Simulation summary

Q: What does GGA-PBEsol give for rhombohedral Cd2STe (R3m, #160) (remark: without LO-TO splitting)?
A: The ω_max(Γ) is 258 cm^-1.

Q: What does HSE give for cubic potassium sodium copper fluoride (K2NaCuF6) (Fm-3m, #225) (remark: without LO-TO splitting)?
A: The ω_max(Γ) is 530 cm^-1.

Q: What does GGA-PBEsol give for monoclinic GeSi3 (P2/m, #10) (remark: without LO-TO splitting)?
A: The ω_max(Γ) is 494 cm^-1.
Measurements on Si0.75Ge0.25 (diamond-type random alloy, Fd-3m) find a highest zone-centre phonon of 502 cm⁻¹ (film, 300 K, Raman scattering).

Q: What does GGA-PBEsol give for tetragonal gallium arsenide (GaAs) (P42/mnm, #136) (remark: without LO-TO splitting)?
A: The ω_max(Γ) is 279 cm^-1.
In experiments on GaAs (F-43m), the highest zone-centre phonon is 267.5 cm⁻¹ (zone-centre TO phonon).

Task: estimate the r²SCAN result for monoclinic barium strontium silver selenide (Ba3SrAg4Se6) (Cm, #8) (remark: without LO-TO splitting).
Answer: ω_max(Γ) 172 cm^-1

Task: estimate the GGA-PBEsol result for orthorhombic tantalum zirconium germanide (Ta2ZrGe6) (C222, #21) (remark: without LO-TO splitting).
Answer: ω_max(Γ) 269 cm^-1

Task: estimate the MEAM (force field) result for D022 VNi3 (I4/mmm, #139) (uniaxial strain ε = -0.8% along [001]) (remark: without LO-TO splitting).
Answer: ω_max(Γ) 427 cm^-1

Q: What does MACE-MPA-0+D3(BJ) (machine-learned potential) give for monoclinic zinc hafnium oxide (Zn2HfO4) (C2/m, #12) (+1% (010) biaxial strain) (remark: without LO-TO splitting)?
A: The ω_max(Γ) is 698 cm^-1.

Task: estimate the Stillinger-Weber (force field) result for monoclinic CdZn3Se3Te (Cm, #8) (uniaxial strain ε = +1.5% along [001]) (remark: without LO-TO splitting).
Answer: ω_max(Γ) 318 cm^-1

Q: What does r²SCAN give for orthorhombic SrAgIn intermetallic (Imm2, #44) (-0.75% (001) biaxial strain) (remark: without LO-TO splitting)?
A: The ω_max(Γ) is 138 cm^-1.

Task: estimate the SevenNet-0 (machine-learned potential) result for MnGa2S4 (I-4) (remark: without LO-TO splitting).
Answer: ω_max(Γ) 315 cm^-1

Q: What does r²SCAN give for Ca2CuInS4 (I-42m) (remark: without LO-TO splitting)?
A: The ω_max(Γ) is 299 cm^-1.

Task: estimate the r2SCAN+rVV10 result for trigonal Hf3Pt2SSe9 (P3m1, #156) (remark: without LO-TO splitting).
Answer: ω_max(Γ) 306 cm^-1

Q: What does GGA-PBEsol give for NaPbSb (P4/nmm) (remark: without LO-TO splitting)?
A: The ω_max(Γ) is 143 cm^-1.

Q: What does GGA-PBEsol give for tetragonal Mg2Ti2Zr intermetallic (I4/mmm, #139) (remark: without LO-TO splitting)?
A: The ω_max(Γ) is 252 cm^-1.

Q: What does GGA-PBEsol give for Mg6S5Se (C2/m) (remark: without LO-TO splitting)?
A: The ω_max(Γ) is 357 cm^-1.